Within LAK, SrNiCu2 (R3m) (remark: doubtful: it includes the strain energy of another functional's geometry) is found to have a formation energy from the elements of 0.01 eV atom⁻¹. Within SOGGA, La2PtPdP2 (P-6m2) (-1% biaxial strain in the (0001) plane) is found to have a calculated E_gap of 0.00 eV. Within DFT-PBEsol, LiZnSeCl (R3m) (remark: without LO-TO splitting) is found to have a highest phonon wavenumber at q = 0 (without LO–TO splitting) of 334 cm⁻¹. Sc3InN4 (Pm-3m) (under an applied pressure of 6 GPa) was studied in evGW@r2SCAN, where its calculated minimum direct energy gap equals 1.544 eV. Within DFT-PBEsol, Zr2Co2Ag (Immm) (+1.5% (001) biaxial strain) is found to have a net magnetic moment μ of 0.09 μ_B/atom. Within DFT-PBEsol, CaZn2Si2 (P63/mmc) (remark: without LO-TO splitting) is found to have a highest phonon wavenumber at q = 0 (without LO–TO splitting) of 310 cm⁻¹. Within HSE12s, nickel germanate (Ni2GeO4) (Fd-3m) is found to have a net magnetic moment μ of 0.57 μ_B/atom. beta-tellurium trioxide was studied in WC, where its mean atomic volume equals 11.5 A^3/atom. Experimentally, it has a volume of 11.27 Å³/atom (diffraction). Within DFT-PBEsol, Sr3SSe2 (P-3m1) is found to have a stiffness matrix element C13 of 32.56 GPa, a stiffness matrix element C33 of 78.32 GPa, a stiffness matrix element C44 of 39.53 GPa, an isotropic Poisson ratio (VRH) of 0.234, a speed of sound (longitudinal, polycrystalline) of 4.511 km s⁻¹ and an aggregate shear-wave velocity V_S of 2.657 km s⁻¹. Within DFT (r2SCAN), YSc4InN6 (P-3m1) is found to have a formation energy from the elements of -1.77 eV atom⁻¹. Within PET-OMat-S (machine-learned potential), CuAl4Si (R-3m) is found to have a lowest optical phonon frequency at Γ (imaginary shown as negative) of 88.78 cm⁻¹. Within DFT (r2SCAN), Ba2CrNbSO5 (I4mm) (remark: not the ground state) is found to have a net magnetic moment μ of 0.30 μ_B/atom.